{"formula": "AlB2-type B2U", "measured": "volume 11.28 Å³/atom (diffraction)", "xc": "optB86b-vdW", "mean atomic volume [Å3/atom]": 11.0}